Calculated properties

compound & symmetry & case & method & remark & result & measured \\
\hline
LaLuGeI2 & - & 2D sheet & HSE03 & - & theoretical min. direct gap 0.806 eV & - \\
ZrMoN2 & #164 & - & PET-OMat-S (machine-learned potential) & without LO-TO splitting & ω_max(Γ) 538 cm^-1 & - \\
W2Ti2Si3Ge & #25 & - & SCAN & doubtful: it includes the strain energy of another functional's geometry & formation energy -0.23 eV per atom & - \\
ZrSe2 & #225 & - & PBEsol & - & mass density 5.993 g/cm^3; avg. NN distance rNN 2.820 Å; unit-cell parameter a 6.512 Å; mean Se-site bond distance (CN = 4) 2.820 Å & ZrSe2 (P-3m1): density = 5.47 g/cm³ \\
Si3GeSn2 & #44 & - & r²SCAN & - & conduction-band effective mass 0.18 m0 & - \\
Ga2AlPAs2 & #119 & +3% biaxial strain in (001), no Poisson relaxation & PBE & without LO-TO splitting & ω_max(Γ) 352 cm^-1 & - \\
MnZn4Se5 & #160 & - & PBEsol & - & largest atomic spin magnetic moment 4.262 Bohr magnetons & - \\
NaFeN & #186 & (10-10) biaxial strain, ε = -1% & PBEsol & - & mean atomic volume 12.3 Å3/atom & - \\
Sn4Hf3GeN8 & #6 & (100) biaxial strain, ε = -0.5% & LDA & - & conduction-band effective mass 0.44 m0 & - \\
LuAl3O6 & #146 & - & PBEsol & - & mean atomic volume 9.5 Å3/atom & - \\
CdZnSSe & #156 & - & PBE & - & theoretical min. direct gap 0.803 eV & Cd0.5Zn0.5S0.5Se0.5 (wurtzite, P63mc): band gap = 2.45 eV (film, 300 K, optical transmission) \\
2H-WSe2 & #194 & (0001) biaxial strain, ε = -1.2% & LDA & - & strain energy 4.509 meV/atom; average in-plane stress (tensile positive) -3.086 GPa & - \\
Hf5C2N3 & R-3m & - & PET-MAD-S 1.6 (machine-learned potential) & - & bulk elastic modulus 219 GPa & - \\
GeSi2O6 & #5 & +2% biaxial strain in (001), no Poisson relaxation & PBE & - & theoretical Eg 4.47 eV & - \\
cubic SrTiO3 & - & - & PBE & without LO-TO splitting & ω_max(Γ) 509 cm^-1 & highest zone-centre phonon = 544 cm⁻¹ (cubic perovskite, single crystal, 300 K, infrared ellipsometry) \\
MgAl & #166 & ε_[1-100] = +1.5%, uniaxial & PBEsol & - & mean atomic volume 19.3 Å3/atom & - \\
NaSbN2 & #166 & - & PBEsol & without LO-TO splitting & ω_max(Γ) 572 cm^-1 & - \\
InGa2PAs2 & Imm2 & - & PET-OMat-S (machine-learned potential) & - & formation energy -0.31 eV per atom & - \\
SnGeO4 & I41md & - & PBEsol & - & unit-cell parameter a 6.527 Å; unit-cell parameter c 6.106 Å; mass density 6.519 g/cm^3; avg. NN distance rNN 1.914 Å; shortest bond length from Sn to its first coordination sphere 2.027 Å; maximum first-shell bond length around tin 2.066 Å & - \\
BP & - & 2D sheet & HSEsol & - & theoretical min. direct gap 1.339 eV & - \\
ScAl2N3 & #71 & - & LDA & - & theoretical min. direct gap 2.194 eV & - \\
L10 NiFe & - & +1.5% biaxial strain in (001), no Poisson relaxation & PBEsol & - & avg. NN distance rNN 2.508 Å; shortest bond length from Ni to its first coordination sphere 2.508 Å; maximum first-shell bond length around nickel 2.520 Å & - \\
InSc2GaN4 & #119 & +3% [100]/[001] shear strain & PET-OMat-S (machine-learned potential) & - & strain energy 3.524 meV/atom; shear stress τ 3.986 GPa & - \\
θ-TaN & - & - & PBEsol & - & DOS(EF) 0.033 states/eV per atom & - \\
Si5CGe4 & #119 & (001) biaxial strain, ε = -1% & PBE & - & density of states within about 0.2 eV of the Fermi energy 0.073 states/eV per atom; strain energy 2.077 meV/atom; average in-plane stress (tensile positive) -1.700 GPa & - \\
bcc Fe & Im-3m & - & PBEsol & - & elastic stiffness c11 323.5 GPa; elastic stiffness c12 177.2 GPa; elastic stiffness c44 127.3 GPa & C11 = 237 GPa (α, bcc, single crystal, 298 K), C12 = 141 GPa (α, single crystal), C44 = 112 GPa (α, single crystal, 293 K, ultrasonic) \\
TiSi3Ge4 & P-43m & - & PBEsol & - & lowest zone-centre optic mode frequency (negative when imaginary) 65.84 cm^-1 & - \\
SiO2 & C2 & -1% uniaxial strain along [010] & PBE+D3(BJ) & - & conduction-band effective mass 0.58 m0 & SiO2 (amorphous): electron mass = 0.5 m_e (film, tunnelling effective mass, thermally grown thin oxide, Fowler-Nordheim tunnelling) \\
α-PbO2-type SnO2 & #60 & - & PBE & - & mean atomic volume 12.2 Å3/atom & SnO2 (P42/mnm): volume = 11.91 Å³/atom (diffraction) \\
W2TeO9 & #65 & ε_[100] = -2.4%, uniaxial & PBE & doubtful & hole effective mass (harmonic mean over directions) 1.730 m0 & - \\
CsCl-type CoTi & - & - & LDA & - & density of states within about 0.2 eV of the Fermi energy 1.300 states/eV per atom; mean carrier speed at the Fermi energy 3.388 10⁵ m/s; largest atomic spin magnetic moment 0.001 Bohr magnetons & - \\
ZnCu2 & #139 & with the lattice vectors of MgCu2 & PBEsol & doubtful & mean carrier speed at the Fermi energy 11.27 10⁵ m/s & - \\